Calculated properties

At the PBEsol level, B1 SrO (remark: without LO-TO splitting) shows a highest zone-center phonon of 206 cm⁻¹. Experimentally, SrO (Fm-3m) has a highest zone-centre phonon of 224 cm⁻¹.

At the PET-OMAD-S (machine-learned potential) level, cubic SrF₂ (remark: without LO-TO splitting) shows a highest zone-center phonon of 280 cm⁻¹. Experiment gives it a highest zone-centre phonon of 383 cm⁻¹ (fluorite, 300 K).

According to PET-OMat-S+D3(BJ) (machine-learned potential), MoSeTe (space group R3m, #160) (remark: without LO-TO splitting) has a highest zone-center phonon of 321 cm⁻¹.

At the r2SCAN level, hexagonal ReB₂ (space group P6₃/mmc, #194) (remark: without LO-TO splitting) shows a highest zone-center phonon of 800 cm⁻¹.

According to PBEsol, InAlSb₂ (space group P3m1, #156) (remark: without LO-TO splitting) has a highest zone-center phonon of 305 cm⁻¹.

At the PBEsol level, D022 TiAl₃ (+1.6% uniaxial deformation along [001]) (remark: without LO-TO splitting) shows a highest zone-center phonon of 352 cm⁻¹.

According to PET-OMAD-S (machine-learned potential), matlockite-type SrFCl (space group P4/nmm, #129) (remark: without LO-TO splitting) has a highest zone-center phonon of 305 cm⁻¹.

According to PET-OMat-S (machine-learned potential), VP2 (space group P6/mmm) (remark: without LO-TO splitting) has a highest zone-center phonon of 234 cm⁻¹.

At the PBEsol level, tetragonal TlInTe₂ (space group I4/mcm, #140) (remark: without LO-TO splitting) shows a highest zone-center phonon of 183 cm⁻¹.

At the PET-OMAD-S (machine-learned potential) level, β-CuI (space group P6₃mc, #186) (remark: without LO-TO splitting) shows a highest zone-center phonon of 156 cm⁻¹. Measurements on CuI (F-43m) find a highest zone-centre phonon of 126 cm⁻¹ (300 K, inelastic neutron scattering).

At the PET-OMat-S (machine-learned potential) level, B2 IrAl (space group Pm3̄m, #221) ((001) plane strained biaxially by -1.5%) (remark: without LO-TO splitting) shows a highest zone-center phonon of 289 cm⁻¹.

According to PET-OMAD-S (machine-learned potential), WGeC₂ (space group P3m1, #156) (remark: without LO-TO splitting) has a highest zone-center phonon of 675 cm⁻¹.

At the PET-OMAD-S (machine-learned potential) level, Heusler TiCu2In (space group Fm-3m) (remark: without LO-TO splitting) shows a highest zone-center phonon of 214 cm⁻¹.

At the PBEsol level, TiTaSi₂ (space group P4/mmm, #123) (remark: without LO-TO splitting) shows a highest zone-center phonon of 354 cm⁻¹.

According to PBE, c-Si (external pressure of 4 GPa) (remark: without LO-TO splitting) has a highest zone-center phonon of 523 cm⁻¹. Measurements on Si (Fd-3m) at ambient pressure find a highest zone-centre phonon of 521 cm⁻¹ (at room temperature, by Raman spectroscopy).

According to PBEsol, Ti₂TaAl₅ (space group P4/mmm, #123) (remark: without LO-TO splitting) has a highest zone-center phonon of 336 cm⁻¹.

At the PET-OMAD-S (machine-learned potential) level, CaF2 (space group Fm-3m) (remark: without LO-TO splitting) shows a highest zone-center phonon of 317 cm⁻¹. Measurements on CaF2 (Fm-3m) find a highest zone-centre phonon of 320 cm⁻¹ (fluorite, Raman spectroscopy).

At the PBEsol level, C (space group Fd3̄m, #227) (remark: without LO-TO splitting) shows a highest zone-center phonon of 1310 cm⁻¹. In the lab, it shows a highest zone-centre phonon of 1331 cm⁻¹ (diamond, Raman).

According to MACE-MPA-0 (machine-learned potential), ScInN₂ (space group P3m1, #156) (remark: without LO-TO splitting) has a highest zone-center phonon of 509 cm⁻¹.

According to GFN1-xTB (tight binding), β-Sn (space group I41/amd) (at 3 GPa) (remark: without LO-TO splitting) has a highest zone-center phonon of 218 cm⁻¹. When Sn (β-Sn, I41/amd) is measured, the highest zone-centre phonon is 126.6 cm⁻¹ (Γ5 mode, zero-pressure value of fit to pressure data, Raman spectroscopy).

According to PBEsol, antifluorite Mg₂Sn (space group Fm3̄m, #225) (external pressure of 1 GPa) (remark: without LO-TO splitting) has a highest zone-center phonon of 223 cm⁻¹. As measured, Mg2Sn (antifluorite, Fm-3m) at ambient pressure has a highest zone-centre phonon of 221 cm⁻¹ (ceramic, 300 K, Raman spectroscopy).

At the PBEsol level, TaAg₃ (space group Pm3̄m, #221) (remark: without LO-TO splitting) shows a highest zone-center phonon of 140 cm⁻¹.

According to r2SCAN, AgCuAl₂ (space group Fm3̄m, #225) (remark: without LO-TO splitting) has a highest zone-center phonon of 240 cm⁻¹.

According to PBEsol, HfZrCSi (space group P4/mmm) (remark: without LO-TO splitting) has a highest zone-center phonon of 477 cm⁻¹.